DFT results

Task: estimate the PBEsol result for Sc$_{2}$Mn$_{3}$Fe [#194].
Answer: speed of sound (shear waves, polycrystal) 2.907 km s⁻¹ and elastic Debye temperature θ$_{D}$ 411.6 K

Q: What does PBEsol give for Co$_{4}$PtAl$_{5}$ [#123]?
A: The E$_{f}$ is -0.69 eV atom⁻¹.

Q: What does PET-OMAD-S (machine-learned potential) give for Y2Pt3PdCd2 [P3m1]?
A: The lowest ω$_{opt}$(Γ) (< 0 if imaginary) is 53.20 cm⁻¹.

Task: estimate the rSCAN result for NbPt$_{6}$Sn [#123] (remark: doubtful: it includes the strain energy of another functional's geometry).
Answer: E$_{f}$ -0.52 eV atom⁻¹

Task: estimate the PET-OMat-S (machine-learned potential) result for MnNi2Al3 [P4/mmm].
Answer: elastic stiffness c44 122.6 GPa, ν (Hill average) 0.294, isotropic aggregate V$_{P}$ 6.667 km s⁻¹, speed of sound (shear waves, polycrystal) 3.603 km s⁻¹ and elastic Debye temperature θ$_{D}$ 517.6 K

Q: What does r2SCAN+rVV10 give for Mo$_{2}$CrRuN$_{4}$ [#164]?
A: The E$_{f}$ is -0.32 eV atom⁻¹.

Task: estimate the PET-OMat-S (machine-learned potential) result for CoIrF6 [P-3, no. 147].
Answer: cell volume per atom 13.0 Å³ per atom

Q: What does HSE06 give for AgZn$_{5}$ [#216]?
A: The elastic Debye temperature θ$_{D}$ is 137.3 K.

Q: What does r2SCAN give for SnGe$_{5}$Se$_{6}$ [#10]?
A: The E$_{f}$ is -0.17 eV atom⁻¹.

Task: estimate the PBEsol result for CrPt5 [P4/mmm] (+0.5% biaxial strain in the (001) plane).
Answer: lattice constant a 2.720 Å, cell length c 11.71 Å, ρ 19.70 g/cm^3, average nearest-neighbor distance 2.662 Å, shortest bond length from Pt to its first coordination sphere 2.604 Å and maximum distance from Pt to its first-shell neighbors 2.833 Å

Experiment gives unstrained Li6UO6 (R-3m) a volume of 11.35 Å³/atom (diffraction).
Task: estimate the PBEsol result for Li$_{6}$UO$_{6}$ [#166] (+2% biaxial strain in the (0001) plane).
Answer: cell volume per atom 11.7 Å³ per atom

Q: What does optPBE-vdW give for Cu$_{6}$Hf$_{2}$TaAs$_{6}$ [#162] (+3% biaxial strain in the (11-20) plane)?
A: The cell volume per atom is 17.9 Å³ per atom.

Task: estimate the PBEsol result for trigonal LiNbO$_{3}$ (+4.5% shear strain between [0001] and [11-20]).
Answer: E(ε) − E(0) 4.065 meV per atom and shear stress component 2.810 GPa

Task: estimate the MACE-MPA-0 (machine-learned potential) result for Hf$_{3}$Ge$_{4}$ [#63].
Answer: lowest ω$_{opt}$(Γ) (< 0 if imaginary) 38.01 cm⁻¹

When MnF2 (P42/mnm) is measured, the refractive index is 1.4 (single crystal, at 6000 nm).
Q: What does HSE06+BSE give for MnF2 [I4/mmm]?
A: The E$_{b}$^exc of the direct-exciton ground state is 1.076 eV and the refractive index n at 589 nm with electron-hole interaction is 1.558.

Q: What does Tersoff (force field) give for orthorhombic tridymite (SiO$_{2}$) [#20] (+2% uniaxial strain along [100])?
A: The E(ε) − E(0) is 1.446 meV per atom and the uniaxial stress σ (positive in tension) is 1.474 GPa.

Task: estimate the PBEsol result for NaHoO$_{2}$ [#166].
Answer: Hill-averaged shear modulus G$_{H}$ 55.15 GPa, VRH Young's modulus 136.6 GPa, elastic stiffness c11 223.4 GPa, elastic stiffness c12 60.18 GPa, elastic stiffness c13 33.79 GPa and elastic stiffness c33 122.8 GPa

Q: What does vdW-DF give for CoAu2AgIn [P3m1]?
A: The density of states within about 0.2 eV of the Fermi energy is 0.847 states/eV per atom, the spin polarisation near the Fermi level is -51.62 % and the largest local spin magnetic moment μ$_{spin}$ is 1.236 μ_B.

Task: estimate the DSH result for GaOBr [#59].
Answer: calculated minimum direct band gap 5.351 eV

Q: What does LDA give for MnPd [#123] (-0.75% uniaxial strain along [001])?
A: The magnetic moment is 0.00 μ_B/atom.

Task: estimate the HSE12s result for Ti$_{2}$Ru$_{7}$ [#69] (+1% uniaxial strain along [001]).
Answer: calculated energy gap 0.00 eV

Task: estimate the r2SCAN result for YWO$_{4}$ [#88] (at 3 GPa).
Answer: lattice constant a 5.195 Å, cell length c 10.85 Å, ρ 7.640 g/cm^3, average nearest-neighbor distance 1.932 Å, shortest bond length from W to its first coordination sphere 1.861 Å and maximum distance from W to its first-shell neighbors 1.861 Å

Task: estimate the HSE06+D3 result for CO2 [Pa-3].
Answer: calculated energy gap 8.57 eV

As measured, unstrained Cu2ZnSiS4 (β) has an optical gap of 3.2 eV (powder, approximate, edge from α/β mixture, diffuse reflectance).
Q: What does PBEsol give for stannite-type Cu$_{2}$ZnSiS$_{4}$ (-0.8% biaxial strain in the (110) plane)?
A: The calculated energy gap is 1.26 eV.